DFT results

Ti3RuCoCu (I4/mmm), (001) biaxial strain, ε = +1.5% by PBEsol+DMFT => maximum long-time d-shell magnetic moment in the paramagnetic phase 0.563 μ_B, instantaneous d-shell moment (maximum over sites) 1.636 μ_B, mass enhancement m*/m 1.483
TaPd (P4/nmm), uniaxial [100] strain of +2%, laterally clamped by DFT-r2SCAN => calculated Eg 0.0 eV
WMo2Se6 (P-6m2), (0001) biaxial strain, ε = -1.5% by HSE06+D3 (remark: doubtful) => direction-averaged hole mass mh (harmonic mean) 0.628 m0
Ba3IrO6 (C2/m), (010) biaxial strain, ε = -1.2% by DFT-HSE06 => magnetic moment 0.3 μB/atom
tin (Cmcm), (001) biaxial strain, ε = -3% by DFT-r2SCAN => mean atomic volume 37 Å^3/atom; vs observed: unstrained Sn (I41/amd): volume 27.05 Å³/atom (diffraction)
Pt3Ag7 (Amm2) by MACE-MPA-0 (machine-learned potential) (remark: without LO-TO splitting) => highest phonon wavenumber at q = 0 (without LO–TO splitting) 160 cm^-1
Ba2CuAgSb2 (P-6m2), ε_[11-20] = -2%, uniaxial by N12 => calculated Eg 0.0 eV
Pb3SiO5 (I4/mcm) by DFT-HSE06 => E_f -1.6 eV/atom
rutile-type palladium(II) fluoride by WC (remark: without LO-TO splitting) => highest phonon wavenumber at q = 0 (without LO–TO splitting) 392 cm^-1
Sr2PtHg (R3m) by optB86b-vdW (remark: doubtful) => average electron speed at the Fermi level 4.954 10⁵ m/s
TiNi5 (Cmmm), (001) biaxial strain, ε = -0.75% by DFT-r2SCAN => N(E) within ~0.2 eV of EF 1.004 states/eV per atom, energy difference ΔE with respect to the unstrained lattice 0.971 meV/atom, avg. in-plane stress (+ = tension) -1.959 GPa
Ag2CdGeS3Se (Cm) by MACE-MPA-0 (machine-learned potential) => mean atomic volume 25 Å^3/atom
TaSeS (P-3m1), lattice fixed to that of ZrSeS by HSE06+D3(BJ) => calculated Eg 0.0 eV; vs observed: unstrained TaSeS (1T, P-3m1): band gap 0 eV (a metal, no gap)
B4BiAsSb2 (Amm2), -0.8% biaxial strain in the (001) plane by PET-OMat-S (machine-learned potential) => mean atomic volume 18 Å^3/atom
Zn2CdTe3 (Cmc2_1) by DFT-PBEsol => E_f -0.4 eV/atom
NbWAu8 (P4/m), on the lattice of NbWPd8 by DFT-PBEsol => optical reflectance for 589 nm light 46.47 %, 589 nm refractive index 3.704, extinction coefficient k at 589 nm 2.356, 193 nm refractive index 1.430, extinction coefficient k at 193 nm 2.059
Ga4PAsSb2 (Cm) by DFT (LDA) (remark: doubtful: the k-mesh, or the interpolation on it, may be too coarse) => N(E) within ~0.2 eV of EF 0.034 states/eV per atom
Pt2In (P63/mmc), -1% biaxial strain in the (0001) plane by WC => N(E) within ~0.2 eV of EF 0.287 states/eV per atom, energy difference ΔE with respect to the unstrained lattice 4.607 meV/atom, avg. in-plane stress (+ = tension) -4.426 GPa
Co2Ni9As (P4/mmm), under biaxial strain of -2.4% in the (001) plane, other dimensions fixed by DFT-PBEsol (remark: doubtful) => energy difference ΔE with respect to the unstrained lattice 20.59 meV/atom
CsAlTe2 (Immm), under an applied pressure of 4 GPa by DFT-HSE06 => calculated Eg 1.9 eV
In2PbMo2O8 (R-3m) by DFT-PBEsol => mean atomic volume 17 Å^3/atom
CoPtGeSi (Pmc2_1), sheared by +1.8% between the [001] and [100] axes by PET-OMat-S (machine-learned potential) => energy difference ΔE with respect to the unstrained lattice 1.330 meV/atom, shear component of the stress tensor 1.700 GPa
SrCu2GeSb2 (P-3m1), (0001) biaxial strain, ε = -1% by DFT-HSE06 => energy difference ΔE with respect to the unstrained lattice 1.739 meV/atom, avg. in-plane stress (+ = tension) -1.215 GPa
ScOs2Ge2 (I4/mmm) by DFT-PBEsol (remark: without LO-TO splitting) => highest phonon wavenumber at q = 0 (without LO–TO splitting) 312 cm^-1
Na2UF8 (I4/mmm) by DFT-HSE06 => E_f -3.3 eV/atom
Ta4MoSSe9 (R3m) by rVV10 => calculated Eg 0.0 eV
Mn3ZnGe2 (P6/mmm) by WC => calculated Eg 0.0 eV
VWO4 (Pmn2_1) by HISS (remark: doubtful: it relaxed to a cell whose proportions differ from the given one's by over 8%) => calculated Eg 2.8 eV
Au3AgBi2In2 (Fmmm) by PET-MAD-S 1.6 (machine-learned potential) (remark: doubtful: it relaxed to a cell whose proportions differ from the given one's by over 8%) => highest Gamma-point phonon wavenumber of the calculated cell 125.0 cm^-1, relative energy vs. Pmmm ordering -38.03 meV/atom
LaYO3 (R-3), +0.75% biaxial strain in the (11-20) plane by DFT-r2SCAN => energy difference ΔE with respect to the unstrained lattice 0.956 meV/atom, avg. in-plane stress (+ = tension) 1.262 GPa
C22H12S2 (P2_1), sheared by +4.5% between the [010] and [100] axes by PBEsol+D3(BJ) (remark: doubtful: the cells may differ in a second way, such as a distortion that only some of them made, so their differences needn't come from the stated change) => electron effective mass m* 1.71 m0
TaAgCu (P4/nmm) by PBEsol+SOC => N(E) within ~0.2 eV of EF 0.416 states/eV per atom